First-principles data

| formula | symmetry | case | method | remark | result | measured |
|---|---|---|---|---|---|---|
| Sr7CaN4 | R3m | - | WC | - | formation enthalpy -0.89 eV atom⁻¹ | - |
| PdCoO2 delafossite | - | under biaxial strain of -1.6% in the (10-10) plane | PBEsol | without LO-TO splitting | top zone-centre optical mode 723 cm-1 | unstrained PdCoO2 (delafossite, R-3m): highest zone-centre phonon = 730 cm⁻¹ (single crystal) |
| PtCu2Al | P4/mmm | - | LDA | - | calculated bandgap energy 0.00 eV | - |
| MgZnO2 | Pmmn | - | LDA | - | cell volume per atom 9.2 Å3/atom | - |
| Mo2NiRh | Pmm2 | lattice fixed to that of Mo2IrRh | mBEEF | - | DOS within ~0.2 eV of E_F 0.788 states/eV per atom; mean Fermi velocity ⟨v_F⟩ 3.885 10⁵ m/s | - |
| Ga4AlP4As | Imm2 | under biaxial strain of +1.6% in the (010) plane | DD-r²SCANH | - | calculated bandgap energy 2.15 eV | - |
| Mg2BrI3 | Pm | - | rVV10 | - | cell volume per atom 33.0 Å3/atom | - |
| Ti4RuPd | P4/mmm | - | HISS | - | bulk modulus 177 GPa | - |
| ZrPtAg | I4mm | on the lattice of TiPtAg | HISS | - | DOS within ~0.2 eV of E_F 0.251 states/eV per atom; mean Fermi velocity ⟨v_F⟩ 7.405 10⁵ m/s | - |
| tantalum(II) oxide | R-3m | lattice fixed to that of VO | rev-vdW-DF2 | - | DOS within ~0.2 eV of E_F 0.339 states/eV per atom; mean Fermi velocity ⟨v_F⟩ 9.682 10⁵ m/s | - |
| BaIn2SnO6 | R3 | - | SevenNet-l3i5 (machine-learned potential) | - | lowest optical-branch frequency at the BZ center (negative for an imaginary mode) 85.90 cm-1 | - |
| Li2GeMoN4 | I-4 | under biaxial strain of -1% in the (001) plane | r²SCAN | - | strain energy 0.799 meV atom⁻¹; average in-plane stress (tensile positive) -1.097 GPa | - |
| SrCrF6 | R-3 | - | LDA+U | - | highest spin magnetic moment among all atomic sites 1.933 Bohr magnetons | - |
| HfMoCN | P-6 | - | HSE06 | - | calculated bandgap energy 0.00 eV | - |
| lanthanum orthoferrite | Imma | - | AM05 | - | DOS within ~0.2 eV of E_F 0.555 states/eV per atom; DOS spin polarization near E_F -62.37 %; highest spin magnetic moment among all atomic sites 2.594 Bohr magnetons | LaFeO3 (orthorhombic perovskite, Pnma): ordered moment = 3.9 μB (for Fe) |
| Sc2YGaN4 | R3m | lattice fixed to that of Sc2InGaN4 | CAM-B3LYP | - | calculated minimum direct energy gap 5.862 eV | - |
| EuMnCoP2 | I-4m2 | - | PBEsol | - | DOS within ~0.2 eV of E_F 0.836 states/eV per atom; DOS spin polarization near E_F 43.65 %; highest spin magnetic moment among all atomic sites 6.647 Bohr magnetons | - |
| As4S7 | P-1 | - | r²SCAN+D3(BJ) | without LO-TO splitting | top zone-centre optical mode 469 cm-1 | - |
| NiCu3Al2 | Cmmm | - | PBEsol | - | lowest optical-branch frequency at the BZ center (negative for an imaginary mode) 141.6 cm-1 | - |
| Pb3SrNb2O9 | P-3m1 | on the lattice of Ba3SrNb2O9 | r²SCAN+rVV10 | - | calculated minimum direct energy gap 2.926 eV | - |
| WIrCu | P4/nmm | on the lattice of RuIrCu | HISS+SOC | - | calculated bandgap energy 0.00 eV | - |
| In2AlP2As | P3m1 | - | N12 | - | formation enthalpy -0.24 eV atom⁻¹ | - |
| NaLiBe2Sb2 | C2/m | - | HSE06 | - | calculated bandgap energy 1.36 eV | - |
| In2GaAlSb4 | P-4m2 | - | BEEF-vdW | - | cell volume per atom 33.9 Å3/atom | - |